First-principles data

PBEsol gives ordered Ga0.25Al0.75N in C2/m, monoclinic ((001) plane strained biaxially by -2%) a volume per atom of 8.3 Å³/atom.

HSE06 gives ordered Si0.1Ge0.9 in I-4m2, tetragonal a volume per atom of 22.6 Å³/atom.

Measurements on Na2Se (Fm-3m) find a volume of 26.31 Å³/atom (diffraction). PBEsol predicts that antifluorite Na2Se has a volume per atom of 25.8 Å³/atom.

optB88-vdW predicts that ZrSnPt3Se10 in P3m1, trigonal (6 GPa) has a volume per atom of 21.3 Å³/atom.

PBEsol gives ordered Ta0.2Nb0.8 in R-3m, rhombohedral a volume per atom of 17.6 Å³/atom.

r2SCAN gives CaLaPdCu in F-43m, cubic a volume per atom of 23.2 Å³/atom.

PET-OMAD-S (machine-learned potential) gives chalcopyrite CuAlTe2 (1.5 GPa) a volume per atom of 26.3 Å³/atom.

r2SCAN gives Ca2IrPt3 in R-3m, rhombohedral a volume per atom of 18.4 Å³/atom.

r²SCANh predicts that GdOF in R-3m has a volume per atom of 13.8 Å³/atom.

OFR2 gives PdAuIn in Imma a volume per atom of 20.4 Å³/atom.

PET-OMat-S (machine-learned potential) gives CsRbIn2I4 in C2, monoclinic a volume per atom of 51.8 Å³/atom.

r2SCAN predicts that In5AlAs3Bi3 in P3m1, trigonal has a volume per atom of 32.3 Å³/atom.

As measured, TeO3 (R-3c) has a volume of 11.27 Å³/atom (diffraction). r2SCAN gives β-TeO3 a volume per atom of 11.5 Å³/atom.

HISS+SOC gives MoCo2 in Cmcm, orthorhombic a volume per atom of 11.9 Å³/atom.

Experimentally, TiBr3 (R-3) at ambient pressure has a volume of 28.21 Å³/atom (diffraction). rVV10 gives β-TiBr3 in P63/mcm (at 3 GPa) a volume per atom of 25.0 Å³/atom.

PBEsol gives Nb3V2Ge in Cmmm a volume per atom of 15.5 Å³/atom.